| Crystal | Space group | System | Method | Remark | Atomic volume [Å³ per atom] | expt. |
|---|---|---|---|---|---|---|
| rhombohedral Ba2Pt3 intermetallic | R-3m | - | BEEF-vdW | - | 29.7 | - |
| orthorhombic Al2NP | Pmn2_1 | - | PET-OMAD-S (machine-learned potential) | - | 14.6 | - |
| ScAuTe3 | Cmc21 | - | HSE06+D3(BJ) | - | 25.9 | - |
| monoclinic AsFCl2 | Cm | pressure: 3 GPa | r2SCAN+D3(BJ) | - | 21.3 | - |
| cubic Ca2AuAg intermetallic | Fm-3m | - | r2SCAN+SOC | - | 23.9 | - |
| tetragonal beryllium zinc mercury telluride (BeZn2HgTe4) | P-42m | - | PBEsol | - | 27.8 | - |
| trigonal sodium indium gallium oxide (Na3In2GaO6) | P-31m | +1% uniaxial strain parallel to [0001] | r2SCAN+rVV10+SOC | - | 11.9 | - |
| CsO | Immm | - | BLYP | - | 29.1 | volume 26.11 Å³/atom (diffraction) |
| tetragonal CuAg2Sn intermetallic | I4/mmm | - | optB88-vdW | - | 18.8 | - |
| rhombohedral Ca2Pt3Au intermetallic | R-3m | - | HSE06 | - | 19.3 | - |
| orthorhombic Y2In3Al3 intermetallic | Pmmm | - | LDA | - | 20.6 | - |
| tetragonal Ag2GaBS4 | I-4 | - | LDA | - | 17.8 | - |
| trigonal TiNi2Al3 intermetallic | P-3m1 | - | SevenNet-l3i5 (machine-learned potential) | - | 13.6 | - |
| monoclinic yttrium aluminum indium oxide (Y2AlInO6) | Cm | - | PBEsol | - | 12.7 | - |
| LaNiGe | P-6m2 | - | PBEsol | - | 20.5 | - |
| tetragonal Mn2CoZn intermetallic | P4mm | pressure: 2.5 GPa | HSE12s | doubtful | 15.7 | - |
| monoclinic LiC2S2 | C2/m | - | r2SCAN+D3(BJ) | - | 18.0 | - |
| rhombohedral SrCaPt3Zn intermetallic | R3m | +1.5% uniaxial strain parallel to [1-100] | HSE06 | - | 19.4 | - |
| AgC2N3 | Pnma | -3% uniaxial strain along [001] | r2SCAN | - | 14.6 | unstrained AgC2N3 (Pnma): volume 14.53 Å³/atom (diffraction) |
| BaZrAsPO8 | Cm | - | HSE06 | - | 15.7 | - |
| orthorhombic barium indium bismuth antimonide (Ba2In6BiSb) | Amm2 | - | HISS | - | 32.5 | - |
| Ba2PtO4 | Pbam | - | SevenNet-l3i5 (machine-learned potential) | - | 17.3 | - |
| Ir2RhZn | I-4m2 | - | SevenNet-0 (machine-learned potential) | - | 14.2 | - |
| trigonal platinum ditelluride (PtTe2) | P-3m1 | -0.5% uniaxial strain parallel to [11-20] | PBEsol | - | 24.2 | unstrained PtTe2 (P-3m1): volume 24.43 Å³/atom (diffraction) |
| fluorite-type nickel disilicide | - | -1% equibiaxial strain in (001) | LDA | - | 12.8 | unstrained NiSi2 (Fm-3m): volume 13.17 Å³/atom (diffraction) |
| Ba2Au | Amm2 | - | MS-B86bl | - | 45.4 | - |
| Mg2Y2Ag3Au | I4mm | - | HSE06 | - | 21.3 | - |
| FeO2 | P42nm | +0.8% uniaxial strain along [100] | r2SCAN | - | 8.8 | unstrained FeO2 (P1): volume 14.21 Å³/atom (diffraction) |
| Ti6N | P-31m | - | MS-PBEl | - | 15.5 | - |
| orthorhombic Hf2CoSn3 intermetallic | Cmmm | - | r2SCAN | - | 23.0 | - |
| monoclinic copper aluminum gallium chloride (Cu2AlGaCl8) | C2 | - | r2SCAN+D4+SOC | doubtful: it relaxed to a cell whose proportions differ from the given one's by over 8% | 23.9 | - |
| tetragonal Nb2RuNi intermetallic | P4/mmm | - | r2SCAN | - | 14.9 | - |